zinc-blende InP: theory against experiment

LO phonon: calculated: LDA 337 cm⁻¹; B3LYP 331 cm⁻¹; RPBE 313 cm⁻¹; PBEsol 331 cm⁻¹; HSE06 345 cm⁻¹; r²SCANh 345 cm⁻¹; HSEsol 351 cm⁻¹; r²SCAN+D3 343 cm⁻¹; revPBE+D3 340 cm⁻¹; r²SCAN+rVV10 342 cm⁻¹; PBE0 347 cm⁻¹; PBE+D3 333 cm⁻¹; PBE 320 cm⁻¹; r²SCAN 338 cm⁻¹ | experiment: 345 cm⁻¹ (bulk reference value); 344 cm⁻¹ (298 K); 43 meV, or 347 cm⁻¹ (300 K)
Lattice thermal conductivity at 300 K: calculated: Slack's formula on r²SCAN's elastic constants 13.6 W/(m K); PET-OMAD-S+D3(BJ) (machine-learned potential) 58.36 W/(m K); Boltzmann equation in r²SCAN+rVV10 70.79 W/(m K); PET-OMat-S+D3(BJ) (machine-learned potential) 66.26 W/(m K); PET-MAD-S 1.6 (machine-learned potential) 73.31 W/(m K); Boltzmann equation in the hybrid HSE06, by the Boltzmann equation in HSE06 81.54 W/(m K); PET-MAD-S 1.6+D3(BJ) (machine-learned potential) 70.53 W/(m K); r²SCAN+rVV10 72 W/(m K); Boltzmann equation in r²SCAN 74.32 W/(m K); r²SCAN 77.74 W/(m K); Boltzmann equation in the hybrid HSE06 81.64 W/(m K); PBEsol 66.41 W/(m K); PET-OMAD-S (machine-learned potential) 60.96 W/(m K); PET-OMat-S (machine-learned potential) 64.35 W/(m K) | experiment: 0.68 W/(cm K), or 68 W/(m K) (thermal conductivity, 300 K, n-type); 70 W/(m K) (thermal conductivity, cubic)
Poisson's ratio: calculated: SCAN 0.282; r²SCAN 0.282; BEEF-vdW 0.275; r²SCAN+D4 0.283; revPBE 0.267; rev-vdW-DF2 0.288; PBEsol 0.292; optB86b-vdW 0.291; r²SCAN0 0.284; PET-MAD-S 1.6+D3(BJ) (machine-learned potential) 0.305; PBE0 0.281; HSE06 0.28; MS2 0.293; PBE 0.276 | experiment: 0.36; 0.292 (isotropic average of measured elastic constants); 0.369 (zincblende, 300 K, stress and strain within {111} plane; derived from measured elastic constants, ultrasonic wave velocity); 0.37 (zincblende, single crystal, 300 K, stress and strain within (111) plane, derived from measured elastic constants, ultrasound velocity)
C44: calculated: B3LYP 46.1 GPa; PW91 42.1 GPa; rev-vdW-DF2 40.9 GPa; PBE 41.54 GPa; MACE-MPA-0+D3(BJ) (machine-learned potential) 39.86 GPa; vdW-DF3-opt2 41.1 GPa; LDA 45.24 GPa; BEEF-vdW 40.3 GPa; r²SCAN+D4 46.2 GPa; LAK 47.4 GPa; SevenNet-l3i5 (machine-learned potential) 42.39 GPa; PET-OMAD-S (machine-learned potential) 42.64 GPa; PBE0 48 GPa; r²SCAN 46.46 GPa | experiment: 46 GPa (single crystal, 298 K); 45.5 GPa
Shear modulus: calculated: MACE-MPA-0+D3(BJ) (machine-learned potential) 28.29 GPa; vdW-DF3-opt2 30.7 GPa; HSE06 35.8 GPa; PBE 31.32 GPa; CHGNet 0.3.0 (machine-learned potential) 15.86 GPa; optB88-vdW 30.1 GPa; PET-MAD-S 1.6+D3(BJ) (machine-learned potential) 29.64 GPa; BLYP 29.9 GPa; BEEF-vdW 30.5 GPa; r²SCAN+D4 34.4 GPa; r²SCAN 34.61 GPa; PBEsol 32.27 GPa; PET-MAD-S 1.6 (machine-learned potential) 29.83 GPa; PBE0 36.2 GPa | experiment: 34 GPa; 33 GPa
Volume: calculated: CHGNet 0.3.0 (machine-learned potential) 26.43 Å³/atom; HSE06 25.7 Å³/atom; r²SCAN+SOC 25.7 Å³/atom; WC 25.4 Å³/atom; PBEsol 25.39 Å³/atom; BLYP 28.46 Å³/atom; HSE06+D3 24.78 Å³/atom; PET-MAD (a learned potential that was trained on r²SCAN), at its own relaxed structure and not DFT's 25.72 Å³/atom; PBEsol+SOC 25.37 Å³/atom; vdW-DF-cx 26.11 Å³/atom; PBEsol+D3(BJ) 24.7 Å³/atom; AFQMC 25.24 Å³/atom; PBE0 25.62 Å³/atom; PBE 26.45 Å³/atom | experiment: 25.03 Å³/atom (diffraction)